Calculated properties

Q: What does DFT-PBE give for K2NaGaP2 (Ibam, orthorhombic)?
A: The cell volume per atom is 26.1 Å³/atom.
In the lab, K2NaGaP2 (Ibam) shows a volume of 25.56 Å³/atom (diffraction).

Q: What does DFT-PBEsol give for AgLiCl2 (R-3m, rhombohedral) (remark: without LO-TO splitting)?
A: The maximum zone-center phonon frequency (no LO-TO splitting) is 275 cm^-1.

Q: What does DFT-PBEsol give for RuFe3Si4 (R3, rhombohedral) (+0.5% biaxial strain in the (0001) plane)?
A: The E(ε) − E(0) is 0.782 meV/atom and the average in-plane normal stress (+ tensile, − compressive) is 2.308 GPa.

Task: estimate the DFT-PBE result for ordered CdS0.5Se0.5 (P-4m2, tetragonal) (-3.6% biaxial strain in the (001) plane).
Answer: unit cell dimension a 4.123 Å, c 6.344 Å, D_calc 5.171 g/cm3, mean nearest-neighbour (NN) spacing 2.580 Å, shortest Cd–neighbor distance in the first coordination shell 2.558 Å and largest Cd–ligand distance in the first coordination shell 2.645 Å

Task: estimate the PBE+D3 result for lithium niobate-type zinc metagermanate.
Answer: effective mass of electrons 0.19 m₀

Q: What does DFT-PBE give for Si3P4 (P63, hexagonal) (remark: doubtful: the gap is so narrow that the bands may be inverted)?
A: The effective mass of electrons is 0.51 m₀.

Task: estimate the MACE-MPA-0 (machine-learned potential) result for Mn3IrAl3Sn (P-6m2, hexagonal) (-1.6% biaxial strain in the (0001) plane).
Answer: cell volume per atom 14.2 Å³/atom

Q: What does SevenNet-l3i5 (machine-learned potential) give for lithium metasilicate (Cmc21, orthorhombic)?
A: The cell volume per atom is 10.2 Å³/atom.
Experiment gives it a volume of 9.83 Å³/atom (298 K, diffraction).

Q: What does DFT-PBEsol give for Na3Cl2Br (P-6m2, hexagonal) (-1.5% biaxial strain in the (0001) plane)?
A: The lowest zone-center optical phonon frequency (negative if imaginary) is 66.56 cm^-1 and the average electronic part of the relative permittivity is 2.718.

Task: estimate the vdW-DF-cx result for BePbSTe (R3m, rhombohedral) (+2.4% uniaxial strain along [11-20]).
Answer: average Fermi velocity 10.66 10⁵ m/s

Task: estimate the CHGNet 0.3.0 (machine-learned potential) result for rhombohedral Ba2BiTaO6 (-3% biaxial strain in the (10-10) plane).
Answer: cell volume per atom 15.9 Å³/atom

Q: What does HSE06@PBE give for wurtzite aluminum antimonide (P63mc, hexagonal) (+2.4% biaxial strain in the (0001) plane, other dimensions held)?
A: The calculated E_g (direct) is 1.182 eV.
Experiment gives unstrained AlSb (zincblende, F-43m) a smallest direct gap of 2.3 eV (295 K, critical point E0, electroreflectance).

Q: What does HSE06@PBE give for ZnCdGaAl3O8 (R3m) (-1.5% biaxial strain in the (0001) plane)?
A: The calculated E_g (direct) is 4.608 eV.

Q: What does PBE+U give for Gd12Ni6Pb (Im-3, cubic)?
A: The calculated band gap on the k-point mesh, which may exceed the true gap (0 if below 0.1 eV) is 0.00 eV.

Task: estimate the vdW-DF result for LaPd2As2 (I4/mmm, tetragonal).
Answer: electronic density of states near the Fermi level (within about 0.2 eV) 0.361 states/eV per atom

Q: What does DFT-r2SCAN give for rock-salt CaS (Fm-3m)?
A: The hole effective mass m_h* harmonically averaged over directions is 0.526 m₀.

Task: estimate the PW91 result for RuSi2 (Fm-3m).
Answer: electronic density of states near the Fermi level (within about 0.2 eV) 0.770 states/eV per atom and average Fermi velocity 5.521 10⁵ m/s

Task: estimate the PBE+D3(BJ) result for HfPt2Te6 (C2/m).
Answer: cell volume per atom 26.4 Å³/atom

Task: estimate the TPSS result for NaH (Fm-3m) (+2.4% uniaxial strain along [001]).
Answer: effective mass of electrons 0.49 m₀

Q: What does DFT-PBE give for Ag3CuNi2Sn2 (Pm, monoclinic)?
A: The electronic density of states near the Fermi level (within about 0.2 eV) is 0.440 states/eV per atom.

Q: What does MACE-MPA-0 (machine-learned potential) give for Cu2InGaO4 (P-3m1, trigonal) (+1% uniaxial strain along [0001])?
A: The E(ε) − E(0) is 1.126 meV/atom and the σ_uniaxial (tensile > 0) is 2.769 GPa.

Q: What does DFT-PBEsol give for Ba4ScSbTa2O12 (P4/mmm, tetragonal) (+2% uniaxial strain along [110])?
A: The average transverse strain is -0.448 %.

Task: estimate the DFT-PBE result for La2TiAlS6 (P4/mmm, tetragonal).
Answer: total density of states (TDOS) at E_F 0.476 states/eV per atom

Task: estimate the DFT-r2SCAN result for PtGe3Se3Te (P4/mmm, tetragonal) (-2% uniaxial strain along [110]).
Answer: unit cell dimension a 5.573 Å, c 5.503 Å, D_calc 7.558 g/cm3, mean nearest-neighbour (NN) spacing 2.751 Å, shortest Pt–neighbor distance in the first coordination shell 2.751 Å and largest Pt–ligand distance in the first coordination shell 2.787 Å

Q: What does DFT (LDA) give for WRuN2 (Pmm2, orthorhombic)?
A: The cell volume per atom is 10.2 Å³/atom.

Q: What does DFT-PBEsol give for Mn3GaN (P4/mmm) (on the lattice of Mn3NiN)?
A: The mean nearest-neighbour (NN) spacing is 2.022 Å and the mean distance between the gallium site and the 12 closest atoms is 2.644 Å.

Q: What does DFT-PBE give for Mo3Cr3Si2 (R32, rhombohedral) (remark: doubtful: it includes the strain energy of another functional's geometry)?
A: The enthalpy of formation is -0.28 eV/atom.

Task: estimate the DFT-PBE result for CdHgZn2S4 (P3m1) (-3% biaxial strain in the (0001) plane, other dimensions held).
Answer: lowest zone-center optical phonon frequency (negative if imaginary) 21.30 cm^-1

Q: What does DFT (LDA) give for PdNiSn2 (Pmn21, orthorhombic)?
A: The cell volume per atom is 17.2 Å³/atom.

Task: estimate the GFN1-xTB (tight binding) result for hexagonal indium nitride.
Answer: G_VRH 28.52 GPa, polycrystalline Young's modulus (Hill) 76.15 GPa, elastic stiffness coefficient c11 118.7 GPa, elastic stiffness coefficient c12 57.06 GPa, elastic stiffness coefficient c13 52.35 GPa and elastic stiffness coefficient c33 131.1 GPa
As measured, it has a C12 of 104 GPa (wurtzite, 300 K). As measured, InN (P63mc) has a C11 of 225 GPa (film, grazing-incidence inelastic x-ray scattering), a C13 of 108 GPa (film, grazing-incidence inelastic x-ray scattering) and a C33 of 265 GPa (film, grazing-incidence inelastic x-ray scattering).

Task: estimate the DFT-PBEsol result for TaNb3N4 (Pmm2).
Answer: unit cell dimension a 2.933 Å, unit cell dimension b 5.723 Å, c 5.077 Å, D_calc 10.05 g/cm3, mean nearest-neighbour (NN) spacing 2.211 Å and shortest Ta–neighbor distance in the first coordination shell 2.206 Å

Task: estimate the PBE+D3(BJ) result for W3MoSe6Te2 (P3m1, trigonal) (-1.5% biaxial strain in the (0001) plane).
Answer: unit cell dimension a 3.283 Å, c 26.20 Å, D_calc 9.343 g/cm3, mean nearest-neighbour (NN) spacing 2.560 Å, shortest W–neighbor distance in the first coordination shell 2.529 Å and largest W–ligand distance in the first coordination shell 2.705 Å